Simulation summary

Within PET-OMat-S (machine-learned potential), Ca2 Hg1 Pt2 [Immm, #71] is found to have a lowest Γ-point phonon frequency excluding acoustic modes (imaginary reported as negative) of 50.34 cm-1.
B4 N5 Sc1 [I-4, #82] was studied in SevenNet-l3i5 (machine-learned potential), where its lowest Γ-point phonon frequency excluding acoustic modes (imaginary reported as negative) equals 283.6 cm-1.
Ge2 Mg1 S2 Te1 [P-3m1, #164] was studied in MACE-MPA-0 (machine-learned potential), where its lowest Γ-point phonon frequency excluding acoustic modes (imaginary reported as negative) equals -51.20 cm-1.
Ta7Ir [Im-3m] was studied in PET-OMat-S (machine-learned potential), where its lowest Γ-point phonon frequency excluding acoustic modes (imaginary reported as negative) equals 80.02 cm-1.
Cl6 Cs1 Hg1 Sb1 [P312, #149] was studied in PET-OMat-S (machine-learned potential), where its lowest Γ-point phonon frequency excluding acoustic modes (imaginary reported as negative) equals -29.51 cm-1.
Fe2 Ni4 Pd1 Pt1 [P4/mmm, #123] was studied in EAM (force field), where its lowest Γ-point phonon frequency excluding acoustic modes (imaginary reported as negative) equals 102.6 cm-1.
Ga2 S2 Se3 Zn2 [P-3m1, #164] was studied in PET-MAD-S 1.6+D3(BJ) (machine-learned potential), where its lowest Γ-point phonon frequency excluding acoustic modes (imaginary reported as negative) equals -54.75 cm-1.
Y4AuCd [P4/mmm] was studied in GGA-PBEsol, where its lowest Γ-point phonon frequency excluding acoustic modes (imaginary reported as negative) equals 52.47 cm-1.
Within PET-OMat-S (machine-learned potential), As4 Ca5 Ga2 [Cmce, #64] is found to have a lowest Γ-point phonon frequency excluding acoustic modes (imaginary reported as negative) of -35.73 cm-1.
Ba1 Ni2 Pd3 [P6/mmm, #191] was studied in GGA-PBEsol, where its lowest Γ-point phonon frequency excluding acoustic modes (imaginary reported as negative) equals 72.66 cm-1.
Within GGA-PBEsol, F6 Fe1 In1 [R-3m, #166] (remark: not the ground state) is found to have a lowest Γ-point phonon frequency excluding acoustic modes (imaginary reported as negative) of -120.1 cm-1.
C1 Cl1 N1 [Pmmn, #59] (under 3 GPa) was studied in LDA, where its lowest Γ-point phonon frequency excluding acoustic modes (imaginary reported as negative) equals 108.0 cm-1.
BaGe4O9 [P321] was studied in GGA-PBEsol, where its lowest Γ-point phonon frequency excluding acoustic modes (imaginary reported as negative) equals 49.32 cm-1, its mean clamped-ion dielectric constant equals 3.541, its zero-frequency electronic refractive index (directional average) equals 1.882 and its optical birefringence (extraordinary minus ordinary) equals -0.020. In experiments on BaGe4O9 (P321), the refractive index is 1.783 (at 589 nm, along c, polarizing microscope).
Au1 Fe2 Ni4 Pd1 [P4/mmm, #123] was studied in EAM (force field), where its lowest Γ-point phonon frequency excluding acoustic modes (imaginary reported as negative) equals 96.11 cm-1.
Within MACE-MPA-0 (machine-learned potential), As2 Cu3 K1 Rb2 [R-3m, #166] is found to have a lowest Γ-point phonon frequency excluding acoustic modes (imaginary reported as negative) of 35.03 cm-1.
PtCoAl [P63/mmc] was studied in GGA-PBEsol, where its lowest Γ-point phonon frequency excluding acoustic modes (imaginary reported as negative) equals -91.93 cm-1.